Calculated properties

In experiments on Sr2V2O7 (P-1), the band gap is 2.97 eV (powder, UV-visible absorption edge).
Task: estimate the HSE06 hybrid DFT result for Sr2V2O7 (Cmcm).
Answer: calculated lowest direct bandgap 2.448 eV

Task: estimate the DFT (PBEsol) result for RbAsBr4 (C2).
Answer: lowest ω_opt(Γ) (< 0 if imaginary) 30.96 cm⁻¹

In experiments on NbSe2 (P-6m2), the volume is 21.56 Å³/atom (diffraction).
Task: estimate the rev-vdW-DF2 result for NbSe2 (Pa-3).
Answer: V/N 21.6 A^3/atom

Q: What does DFT (PBEsol) give for BaCdTiSe4 (P21/m) (+1% biaxial strain in the (100) plane)?
A: The hole eff. mass (directional harmonic avg.) is 0.924 m_0, the ΔE vs. the undeformed cell is 0.617 meV/atom and the mean biaxial stress (tension positive) is 0.375 GPa.